Calculated properties

Q: What does PET-MAD-S 1.6 (machine-learned potential) give for CsCl-type iron monosilicide (remark: without LO-TO splitting)?
A: The highest zone-center phonon is 346 cm-1.
As measured, FeSi (cubic B20, P213) has a highest zone-centre phonon of 436 cm⁻¹ (Raman scattering).

Task: estimate the MACE-MPA-0 (machine-learned potential) result for InZn2Ti3 (Cmmm, No. 65) (remark: without LO-TO splitting).
Answer: highest zone-center phonon 232 cm-1

Task: estimate the Stillinger-Weber (force field) result for Cd4HgSTe4 (R3m) (remark: without LO-TO splitting).
Answer: highest zone-center phonon 331 cm-1

Q: What does PET-OMat-S (machine-learned potential) give for Ga5N4As (Imm2, No. 44) (fixed Al5N4As cell) (remark: without LO-TO splitting)?
A: The highest zone-center phonon is 692 cm-1.